AlGa4PAs4 (space group I-4m2, no. 119) by GGA-PBEsol => unit cell dimension a 3.976 angstrom, c-axis lattice parameter 28.03 angstrom, density ρ 4.769 g/cm^3, mean nearest-neighbour (NN) spacing 2.426 angstrom
AgLaSb2 (space group P4/nmm, no. 129) by GGA-PBEsol => unit cell dimension a 4.374 angstrom, c-axis lattice parameter 10.68 angstrom, density ρ 7.971 g/cm^3, mean nearest-neighbour (NN) spacing 3.003 angstrom; vs observed: a = 4.39, c = 10.84 Å (tetragonal high-temperature phase)
WGeSi (space group Cm, no. 8), uniaxial strain ∥ [100]: -1.2% by GGA-PBEsol => unit cell dimension a 12.06 angstrom, unit-cell edge length b 4.618 angstrom, c-axis lattice parameter 4.624 angstrom, density ρ 11.21 g/cm^3, mean nearest-neighbour (NN) spacing 2.604 angstrom, min. Ge–1NN distance 2.616 angstrom
Ga2CO (space group P3m1), at 10 GPa by GGA-PBE => unit cell dimension a 3.275 angstrom, c-axis lattice parameter 5.160 angstrom, density ρ 5.801 g/cm^3, mean nearest-neighbour (NN) spacing 1.953 angstrom, min. Ga–1NN distance 1.923 angstrom, d_max from Ga to its first coordination shell 2.080 angstrom
Ge5SiN8 (space group R-3m, no. 166), uniaxial strain ∥ [1-100]: -3.6% by r²SCAN => unit cell dimension a 5.623 angstrom, c-axis lattice parameter 14.14 angstrom, density ρ 6.331 g/cm^3, mean nearest-neighbour (NN) spacing 1.887 angstrom, min. Ge–1NN distance 1.856 angstrom, d_max from Ge to its first coordination shell 1.995 angstrom
Cd2SeTe (space group Cm, no. 8), +1% (001) biaxial strain by GGA-PBEsol => unit cell dimension a 23.31 angstrom, unit-cell edge length b 4.496 angstrom, c-axis lattice parameter 7.207 angstrom, density ρ 5.689 g/cm^3, mean nearest-neighbour (NN) spacing 2.703 angstrom, min. Te–1NN distance 2.788 angstrom
AgLi3Nd2 (space group R-3m, no. 166), uniaxial strain ∥ [0001]: +2% by GGA-PBEsol => unit cell dimension a 5.531 angstrom, c-axis lattice parameter 15.18 angstrom, density ρ 5.167 g/cm^3, mean nearest-neighbour (NN) spacing 2.959 angstrom, min. Ag–1NN distance 2.992 angstrom, d_max from Ag to its first coordination shell 3.234 angstrom
Sn8AuSb (space group C222, no. 21), -0.75% (001) biaxial strain by GGA-PBE => unit cell dimension a 6.618 angstrom, unit-cell edge length b 12.41 angstrom, c-axis lattice parameter 6.849 angstrom, density ρ 7.486 g/cm^3, mean nearest-neighbour (NN) spacing 2.945 angstrom, min. Au–1NN distance 2.912 angstrom
SnGe2O6 (space group C2, no. 5), -2.4% (001) biaxial strain by r²SCAN => unit cell dimension a 8.928 angstrom, unit-cell edge length b 4.821 angstrom, c-axis lattice parameter 5.932 angstrom, density ρ 4.682 g/cm^3, mean nearest-neighbour (NN) spacing 1.769 angstrom, min. O–1NN distance 1.738 angstrom
NiCoRuSi6 (space group I4mm, no. 107), under 6 GPa pressure by GGA-PBEsol => unit cell dimension a 3.737 angstrom, c-axis lattice parameter 16.69 angstrom, density ρ 5.519 g/cm^3, mean nearest-neighbour (NN) spacing 2.297 angstrom
FeCoB2 (space group P21/m), -2% biaxial strain in the (100) plane by GGA-PBEsol => unit cell dimension a 3.998 angstrom, unit-cell edge length b 2.942 angstrom, c-axis lattice parameter 5.078 angstrom, density ρ 7.583 g/cm^3, mean nearest-neighbour (NN) spacing 1.936 angstrom, min. Co–1NN distance 2.064 angstrom
Mn3SnN (space group R-3m), +1.5% biaxial strain in the (0001) plane by GGA-PBE => unit cell dimension a 5.647 angstrom, c-axis lattice parameter 7.024 angstrom, density ρ 7.641 g/cm^3, mean nearest-neighbour (NN) spacing 2.170 angstrom, min. Sn–1NN distance 2.823 angstrom, d_max from Sn to its first coordination shell 2.853 angstrom
CdTeMoO6 (space group P-42_1m, no. 113), +2.4% (001) biaxial strain by rev-vdW-DF2 => unit cell dimension a 5.428 angstrom, c-axis lattice parameter 8.908 angstrom, density ρ 5.466 g/cm^3, mean nearest-neighbour (NN) spacing 1.883 angstrom, min. Mo–1NN distance 1.728 angstrom, d_max from Mo to its first coordination shell 1.883 angstrom; vs observed: unstrained CdTeMoO6 (tetragonal, P-421m): density = 5.59 g/cm³ (directly measured density); unstrained CdTeMoO6 (P-421m): a = 5.284, c = 9.059 Å (powder X-ray diffraction)
Gd3Ge2Si3 (space group P-62c, no. 190) by PBE+U => unit cell dimension a 6.746 angstrom, c-axis lattice parameter 8.566 angstrom
CoMnOS (space group Cm, no. 8), uniaxial strain ∥ [010]: +2% by GGA-PBE => unit cell dimension a 5.942 angstrom, unit-cell edge length b 3.359 angstrom, c-axis lattice parameter 5.578 angstrom, density ρ 4.862 g/cm^3, mean nearest-neighbour (NN) spacing 2.006 angstrom, min. Mn–1NN distance 1.998 angstrom
GaIn2As3 (space group P3m1, no. 156), +3% (0001) biaxial strain by GGA-PBEsol => unit cell dimension a 4.331 angstrom, c-axis lattice parameter 10.15 angstrom, density ρ 5.278 g/cm^3, mean nearest-neighbour (NN) spacing 2.569 angstrom, min. In–1NN distance 2.632 angstrom, d_max from In to its first coordination shell 2.646 angstrom
Ge3Si3N8 (space group P-6, no. 174) by GGA-PBE => unit cell dimension a 7.891 angstrom, c-axis lattice parameter 3.017 angstrom, density ρ 4.228 g/cm^3, mean nearest-neighbour (NN) spacing 1.776 angstrom
Cu2Sc (space group I4/mmm, no. 139), under 2.5 GPa pressure by GGA-PBEsol => unit cell dimension a 3.229 angstrom, c-axis lattice parameter 8.213 angstrom, density ρ 6.672 g/cm^3, mean nearest-neighbour (NN) spacing 2.623 angstrom, min. Sc–1NN distance 2.673 angstrom, d_max from Sc to its first coordination shell 2.696 angstrom
AlNiSm2O6 (space group P4/mmm, no. 123), under 4.5 GPa pressure by GGA-PBE => unit cell dimension a 3.754 angstrom, c-axis lattice parameter 7.435 angstrom, density ρ 7.646 g/cm^3, mean nearest-neighbour (NN) spacing 2.018 angstrom
Co3YB2 (space group P6/mmm, no. 191), +1% (0001) biaxial strain by GGA-PBE => unit cell dimension a 5.050 angstrom, c-axis lattice parameter 2.994 angstrom, density ρ 7.213 g/cm^3, mean nearest-neighbour (NN) spacing 2.227 angstrom, min. Y–1NN distance 2.916 angstrom, d_max from Y to its first coordination shell 2.994 angstrom; vs observed: unstrained Co3YB2 (P6/mmm): a = 5.033, c = 3.038 Å (diffraction)
L11 CuNi by GGA-PBEsol => unit cell dimension a 2.472 angstrom, c-axis lattice parameter 12.21 angstrom, density ρ 9.424 g/cm^3, mean nearest-neighbour (NN) spacing 2.472 angstrom, closest interatomic contact involving nickel 2.472 angstrom
Ag2S (space group Cmcm, no. 63) by GGA-PBEsol => unit cell dimension a 4.665 angstrom, unit-cell edge length b 6.921 angstrom, c-axis lattice parameter 7.179 angstrom, density ρ 7.101 g/cm^3, mean nearest-neighbour (NN) spacing 2.422 angstrom, min. S–1NN distance 2.396 angstrom; vs observed: Ag2S (P21/c): density = 7.3 g/cm³ (293 to 298 K)
2H β-GaSe, under 1 GPa pressure by PBE+D3(BJ) => unit cell dimension a 3.746 angstrom, c-axis lattice parameter 15.65 angstrom, density ρ 5.192 g/cm^3, mean nearest-neighbour (NN) spacing 2.449 angstrom, min. Ga–1NN distance 2.432 angstrom, d_max from Ga to its first coordination shell 2.466 angstrom; vs observed: GaSe (hexagonal, P63/mmc) at ambient pressure: density = 5.03 g/cm³; GaSe (β, P63/mmc) at ambient pressure: a = 3.759, c = 16.04 Å
Ga3B3N4P2 (space group P3m1) by rev-vdW-DF2 => unit cell dimension a 2.821 angstrom, c-axis lattice parameter 20.80 angstrom, density ρ 4.163 g/cm^3, mean nearest-neighbour (NN) spacing 1.880 angstrom